First-principles data

DFT-PBE run on GaAl (P-3m1), +3.6% biaxial strain in the (0001) plane finished: mean atomic volume = 18.1 A^3/atom
DFT (LDA) run on ZrSnS₄ (P2/m), under uniaxial strain of -2% in the [001] direction finished: mean atomic volume = 21.1 A^3/atom
DFT-PBE run on LiInO₂ (Cmmm) finished: heat of formation = -1.68 eV atom⁻¹
hybrid DFT (HSE06) run on BaPbZrHfO6 (Pmmm) finished: theoretical band-gap energy = 4.76 eV
DFT-PBEsol run on SrAgNiAs₂ (I4̄m2), +1% isotropic strain within the (001) plane (remark: without LO-TO splitting) finished: highest optical phonon frequency at Γ = 219 cm⁻¹
DFT-PBE run on LiF₂H (R3̄m), +1% isotropic strain within the (0001) plane finished: unit-cell parameter a = 3.061 Å, c = 13.22 Å, volumetric mass density = 2.134 g/cm3, avg. NN distance r_NN = 1.376 Å, shortest center-to-vertex distance in the Li coordination polyhedron = 2.058 Å, longest Li bond length in the first coordination shell = 2.058 Å; vs experiment: unstrained LiF2H (CsCl2I type, R-3m): a = 3.003, c = 13.186 Å; unstrained LiF2H (R-3m): density 2.22 g/cm³
DFT (LDA) run on ordered Ba₀.₅Sr₀.₅ZrO₃ (P4/mmm), -1.5% isotropic strain within the (001) plane finished: unit-cell parameter a = 4.050 Å, c = 8.282 Å, volumetric mass density = 6.154 g/cm3, avg. NN distance r_NN = 2.201 Å, shortest center-to-vertex distance in the Zr coordination polyhedron = 2.025 Å, longest Zr bond length in the first coordination shell = 2.100 Å
DFT (LDA) run on K₂SeO (P6₃mc), under uniaxial strain of -0.8% in the [0001] direction finished: mean atomic volume = 22.6 A^3/atom
DFT-PBEsol run on AlGa₂Sb₃Se₉, 2D slab (remark: doubtful) finished: ionization potential (IP) = 5.52 eV
DFT-PBEsol run on Ti2CoCu (P4/mmm), +1% biaxial strain in the (100) plane finished: magnetic moment per atom = 0.10 μ_B/atom
MACE-MPA-0 (machine-learned potential) run on BiAlSe₃ (R3c) finished: G_H = 13.10 GPa, isotropic Young's modulus in the Voigt–Reuss–Hill (VRH) scheme = 35.83 GPa, single-crystal elastic constant C11 = 72.99 GPa, single-crystal elastic constant C12 = 48.32 GPa, single-crystal elastic constant C13 = 28.00 GPa, single-crystal elastic constant C33 = 59.34 GPa
LDA+SOC run on RbAu₃Se₂ (P3̄m1), +3.6% isotropic strain within the (0001) plane finished: electron band mass = 0.30 m_0
DFT-PBEsol run on InY2AlN4 (P3m1), P3m1 order with 30% unlike pairs finished: energy difference ΔE with respect to the P3m1 arrangement having 40% dissimilar-atom pairs = 3.915 meV/atom
DFT-PBE run on hexagonal LiZnSb (remark: doubtful: it includes the strain energy of another functional's geometry) finished: heat of formation = -0.36 eV atom⁻¹
DFT (LDA) run on ordered Sn₀.₁₂₅Si₀.₃₇₅Ge₀.₅ (R3m), -3.6% isotropic strain within the (101̄0) plane (remark: doubtful) finished: ΔE vs. the undeformed cell = 30.16 meV/atom
DFT-PBEsol run on TaN (P6₃/mmc), -3% isotropic strain within the (0001) plane finished: minimum optical phonon frequency ω_min at the Γ point (imaginary modes negative) = 156.9 cm⁻¹
DFT-PBE run on Pt₂Fe₃ (I4/mmm) finished: mean atomic volume = 13.5 A^3/atom
DFT-PBE run on Cs2SrGeI6 (P4/mmm), at 1.5 GPa finished: theoretical smallest direct gap = 1.264 eV
DFT (LDA) run on AlBSb₂ (R3m) finished: N(E) within ~0.2 eV of E_F = 0.042 states/eV per atom
GW (G0W0 from PBE) run on GaScInN₃ (P3m1) finished: theoretical smallest direct gap = 2.283 eV
DFT-PBE run on MnFeNi₂ (I4̄m2), (001) biaxial strain, ε_∥ = +3.6%, ε_⊥ = 0 (remark: not the ground state; doubtful) finished: N(E) within ~0.2 eV of E_F = 0.716 states/eV per atom, near-E_F spin polarization = -25.10 %
DFT (r2SCAN) run on MgSiSb₂O₈ (Amm2) finished: electron band mass = 0.34 m_0
AM05 run on fcc Mg finished: N(E) within ~0.2 eV of E_F = 0.463 states/eV per atom, G_H = 17.18 GPa, isotropic Young's modulus in the Voigt–Reuss–Hill (VRH) scheme = 44.77 GPa, single-crystal elastic constant C11 = 49.16 GPa, single-crystal elastic constant C12 = 32.13 GPa, single-crystal elastic constant C44 = 27.40 GPa; vs experiment: Mg (P63/mmc): shear modulus 17.3 GPa (single crystal, Hill average of measured single-crystal constants), Young's modulus 44 GPa (tensile)
DFT-PBEsol run on NaMnP (P4/nmm), -1.5% biaxial strain in the (100) plane, other dimensions held finished: theoretical band-gap energy = 0.00 eV